DFT results

BaMgPF (space group P4/nmm)
functional: PBE0
theoretical E_g: 3.13 eV

BiRhS (space group #198)
functional: HSE06
theoretical E_g: 0.98 eV

HgAl2S4 (space group #227)
functional: r2SCAN
theoretical E_g: 1.75 eV

Mg3WN4 (space group #31)
functional: HSE06
theoretical E_g: 4.85 eV

Na2GaBO4 (space group #82), spin-unpolarized
functional: r2SCAN
theoretical E_g: 4.58 eV

Au8VO4(AsO4)7 (space group #5)
functional: HSE06
theoretical E_g: 3.28 eV

BaPb4Zr2Ti3O15 (space group Pm)
functional: HSE06
theoretical E_g: 3.56 eV

Cs2Pt3Se4 (space group #69)
functional: HSE06
theoretical E_g: 2.16 eV

HfO2 (space group #137)
functional: HSE06
theoretical E_g: 6.37 eV
experiment: HfO2 (monoclinic, P21/c): band gap 6.0 eV (approximate)

4H-SrMnO3
functional: HSE06
theoretical E_g: 3.54 eV
experiment: SrMnO3 (4H hexagonal perovskite, P63/mmc): band gap 2.5 eV (film, UV-Vis transmission)

As4Se2S3 (space group #15)
functional: r2SCAN+D4
theoretical E_g: 0.92 eV

Ag2ZnSiTe4 (space group #82)
functional: TASK
theoretical E_g: 1.66 eV

clinopyroxene ZnSiO3 (space group #15)
functional: HSE06
theoretical E_g: 5.55 eV

Ti15TcS32 (space group Cm)
functional: r2SCANh
theoretical E_g: 0.51 eV

Rb5YO4 (space group #59)
functional: r2SCAN
theoretical E_g: 2.20 eV

MgBe2Te3 (space group #9)
functional: HSE06
theoretical E_g: 2.79 eV

delta-NiIn (space group #221)
functional: r2SCAN
theoretical E_g: 0.00 eV

LiInCr4S8 (space group F-43m)
functional: HSE06
theoretical E_g: 1.66 eV

Hf4PtAg (space group #123)
functional: r2SCAN+rVV10
theoretical E_g: 0.00 eV

Mg4Al3Os(HPO4)4(PO4)4·8H2O (space group #1)
functional: HSE06
theoretical E_g: 2.54 eV

Bi2W3O10(TeO3)2 (space group C2/c)
functional: evGW0
theoretical E_g: 4.81 eV

ilmenite NaBiO3 (space group #148)
functional: HSE06
theoretical E_g: 2.65 eV
experiment: optical gap 2.6 eV (at an unstated temperature)

Sr2FeCrAsO3 (space group #129)
functional: HSE06
theoretical E_g: 1.19 eV

CaFe2O4-type BaLa2O4
functional: r2SCAN
theoretical E_g: 3.60 eV

SrY7Mo8F48 (space group #148)
functional: r2SCAN
theoretical E_g: 0.00 eV

BeCAs2 (space group #122)
functional: r2SCANh
theoretical E_g: 1.69 eV

Ag2InGaO4 (space group P-3m1)
functional: evGW0
theoretical E_g: 2.07 eV

2H-CdI2 (space group #164)
functional: HSE06
theoretical E_g: 3.28 eV
experiment: band gap 3.48 eV (an indirect gap, at 77 K, by optical absorption, on a single crystal)

LuZnFeO4 (space group #11)
functional: HSE06
theoretical E_g: 3.85 eV

CaMg7Zn56O64 (space group Cm)
functional: HSE06
theoretical E_g: 2.82 eV

Ba2YNbO6 (space group Fm-3m)
functional: DD-r2SCANH with spin-orbit coupling
theoretical E_g: 5.37 eV
experiment: band gap 3.8 eV (powder, diffuse reflectance)

ZnAlSbTe (space group #160)
functional: HSE06 with spin-orbit coupling
theoretical E_g: 0.00 eV